Within GGA-PBEsol, Ti2AlC (R3m) is found to have a resistivity times mean free path, ρλ (in the basal plane) of 13.16 10⁻¹⁶ Ω m² and a resistivity times mean free path, ρλ (along c) of 84.33 10⁻¹⁶ Ω m².

CdHg2ZnTeS3 (Amm2) (+6.75% shear strain between [010] and [001]) was studied in B1WC, where its calculated band gap equals 0.82 eV.

Within mBEEF, Zn5InGe (P4/mmm) (on the lattice of Au5InGe) (remark: doubtful) is found to have a density of states within about 0.2 eV of the Fermi level of 0.256 states/eV per atom.

Within HSE12, CuAgHgSiTe4 (I-4) is found to have a calculated band gap of 1.00 eV.

Within r2SCAN meta-GGA, PdRuF6 (R-3) (remark: doubtful: two programs disagree under PBEsol) is found to have a density of states within about 0.2 eV of the Fermi level of 0.554 states/eV per atom.

Within HSE06 hybrid DFT, Ca2CdZn3Te6 (P3m1) is found to have a calculated smallest direct gap of 2.022 eV and a hole mass (harmonic mean over directions) of 0.396 m_e.

W2RhAl (I4/mmm) was studied in HSE06 hybrid DFT, where its density of states within about 0.2 eV of the Fermi level equals 0.540 states/eV per atom and its mean Fermi velocity equals 6.751 10⁵ m/s.

Within mBEEF, K2AcSbS4 (P2/m) is found to have a calculated band gap of 1.78 eV.

Ag8Al (I4/mmm) (+1.5% biaxial strain in the (110) plane) was studied in r²SCAN+SOC, where its volume equals 17.1 Å³ per atom.

Al2S2ClBr (Cm) was studied in HISS+SOC, where its calculated band gap equals 4.98 eV.

AgTi5 (P-6m2) was studied in r2SCAN meta-GGA, where its energy of formation equals 0.05 eV per atom.

Sr3CaBr8 (I4/mmm) (+1.5% uniaxial strain along [001]) was studied in GGA-PBEsol, where its calculated smallest direct gap equals 4.036 eV.

Within GGA-PBEsol, NaBiZr2O6 (R3) is found to have a static permittivity of 33.6.

Within GGA-PBEsol, Al2Si2AsP (Cm) is found to have an energy of formation of -0.28 eV per atom.

AuBiOTe (Cmme) (at 3 GPa) was studied in HSE06 hybrid DFT, where its calculated band gap equals 0.48 eV.

Within r2SCAN meta-GGA, SbGaSO6 (P312) is found to have an energy of formation of -1.20 eV per atom.

Ba2GeTe5 (Cm) was studied in MVS (remark: doubtful: the gap is so narrow that the bands may be crossed or inverted), where its calculated band gap equals 0.14 eV.

Ta3Zr2CN4 (P3m1) (on the lattice of Ta3Nb2CN4) was studied in r2SCAN meta-GGA, where its resistivity from phonons at 300 K (in the basal plane) equals 29.13 μΩ cm, its electron-phonon coupling constant λ equals 0.543 and its electrons' mean free path at 300 K equals 3.693 nm.

Within GGA-PBEsol, K2Ca2PAs (P4mm) is found to have a hole mass (harmonic mean over directions) of 1.156 m_e, a shear modulus (Hill average) of 11.33 GPa, a Young's modulus (Hill average) of 29.43 GPa, an elastic constant C11 of 50.20 GPa and an elastic constant C12 of 3.37 GPa.

Within r²SCAN+SOC, Cu3Zn5 (Cmmm) is found to have a volume of 12.8 Å³ per atom.

Within OFR2, Nb2VRh (P4/mmm) is found to have a density of states within about 0.2 eV of the Fermi level of 0.876 states/eV per atom and a mean Fermi velocity of 2.954 10⁵ m/s.

MnTe (F-43m) was studied in TPSS (remark: not the ground state), where its volume equals 32.4 Å³ per atom. In experiments on MnTe (P63/mmc), the volume is 25.08 Å³/atom (diffraction).

Ba2ZrPbO6 (Fm-3m) (-0.5% uniaxial strain along [111]) was studied in MS0, where its volume equals 15.3 Å³ per atom.

Within vdW-DF-C09, AlInGaBAs4 (Pm) (at 6 GPa) is found to have a volume of 20.5 Å³ per atom.

Au3AsSe4 (I-42m) was studied in rev-vdW-DF2 (remark: doubtful: it includes the strain energy of another functional's geometry), where its energy of formation equals 0.13 eV per atom.

Within GGA-PBEsol, Sc2Ir (I4/mmm) (remark: doubtful) is found to have an electron-phonon coupling constant λ of 0.448.

Within HSE06 hybrid DFT, CsTaF3 (Pm-3m) is found to have a volume of 16.5 Å³ per atom.

Within GGA-PBEsol, RbCdIrBr5Cl (P1) is found to have a bulk modulus of 15 GPa.

Within AM05, Zr2NiIn (P4/mmm) is found to have a mean Fermi velocity of 2.896 10⁵ m/s.

B4N2PAs (R3m) (-1.5% uniaxial strain along [0001]) was studied in r2SCAN meta-GGA, where its volume equals 9.1 Å³ per atom.

Within HSE06+D3(BJ), Bi2S2Se (R3m) is found to have a mean electron mass of 0.19 electron masses.

Within r2SCAN meta-GGA, Ti6HfTa2In3 (Cmmm) is found to have a lowest optical phonon at the zone centre (negative if imaginary) of 11.06 cm⁻¹.